When HgCdK$_{2}$Cl$_{6}$ in P4/mmm (under 4.5 GPa) is calculated with HSE06 hybrid DFT, the calculated band-gap energy is 1.14 eV.
When IrRu$_{2}$TiO$_{8}$ in Cmm2 is calculated with revTPSS, the calculated band-gap energy is 0.00 eV.
When CdZnSSe in P3m1 is calculated with HSE06@PBE, the calculated band-gap energy is 1.53 eV. Measurements on Cd0.5Zn0.5S0.5Se0.5 (wurtzite, P63mc) find a band gap of 2.43 eV (film, 300 K, optical transmission).
When Al$_{4}$HgMgO$_{8}$ in F$\bar{4}$3m is calculated with PBE0@PBE, the calculated band-gap energy is 4.82 eV.
We ran PBE0 on titanium(IV) fluoride (TiF$_{4}$) in I4/mmm and found that its calculated band-gap energy is 5.81 eV.
We ran DFT-LDA on SbVCl$_{4}$I$_{4}$ in Pmmm (sheared by +1.5% between the [100] and [001] axes) and found that its calculated band-gap energy is 0.00 eV.
We ran HSE06@PBE on 14H-carborundum (ε$_{biax}$ = -3.6% in the (0001) plane) and found that its calculated band-gap energy is 2.50 eV. Experiment gives unstrained SiC (phase not stated) a band gap of 3.0 eV (298 K).
When MoVP$_{2}$ in P$\bar{6}$m2 is calculated with DFT-LDA, the calculated band-gap energy is 0.00 eV.
When HfWO5 in Pmc21 is calculated with HSE06 hybrid DFT, the calculated band-gap energy is 3.56 eV.
When yttrium(III) fluoride (YF$_{3}$) in Pm$\bar{3}$m is calculated with HSEsol, the calculated band-gap energy is 9.28 eV.
We ran DFT (PBE) on InTl$_{2}$LiF$_{6}$ in Fm$\bar{3}$m (ε = +2% along [001], all other strain components zero) and found that its calculated band-gap energy is 4.09 eV.
We ran HSEsol on ordered Zr$_{0.75}$Ti$_{0.25}$S$_{2}$ in Amm2 and found that its calculated band-gap energy is 1.23 eV.
When CdI2-type hafnium(IV) selenide is calculated with PBE+D3(BJ), the calculated band-gap energy is 0.27 eV. Experiment gives it a band gap of 1.13 eV.
We ran vdW-DF-C09 on VRuBi$_{2}$O$_{6}$ in P4/mmm and found that its calculated band-gap energy is 0.00 eV.
We ran DFT (PBEsol) on Sn$_{2}$ZnMg$_{3}$O$_{8}$ in R$\bar{3}$m (+1.6% [0001] uniaxial strain) and found that its calculated band-gap energy is 1.19 eV.
When Zn$_{2}$CdMgO$_{4}$ in P3m1 (40% unlike-species pairs, P3m1 ordering) is calculated with r2SCAN meta-GGA, the calculated band-gap energy is 0.80 eV.
We ran r2SCAN+rVV10 on FeTa$_{2}$Mn in P4/mmm and found that its calculated band-gap energy is 0.00 eV.
We ran r2SCAN+D3(BJ) on rock-salt AlSb in Fm-3m and found that its calculated band-gap energy is 0.00 eV. When AlSb (sphalerite, F-43m) is measured, the band gap is 1.58 eV (300 K, indirect).
When HfO2 in P42/nmc is calculated with HSE03, the calculated band-gap energy is 6.04 eV. As measured, HfO2 (phase not stated) has a band gap of 5.8 eV (approximate value).
We ran DFT-LDA on TaNb2AsP2 in Cm and found that its calculated band-gap energy is 0.00 eV.
When trigonal GaVC2 in P3m1 is calculated with RPBE, the calculated band-gap energy is 0.48 eV.
When orthorhombic lead dichloride (ε = +1.6% along [100], all other strain components zero) is calculated with HSE06@PBE, the calculated band-gap energy is 4.77 eV. Experiment gives PbCl2 (Pnma) a band gap of 4.86 eV (probably a direct gap, at an unstated temperature, from optical spectra, on microcrystals embedded in NaCl).
We ran HSE06@PBE on ordered CdS0.125Se0.125Te0.75 in Pmm2 (+1% biaxial strain in the (100) plane) and found that its calculated band-gap energy is 1.05 eV.
When AgCo$_{2}$ in I4/mmm (ε$_{biax}$ = -1.2% in the (001) plane) is calculated with DFT (PBEsol), the calculated band-gap energy is 0.00 eV.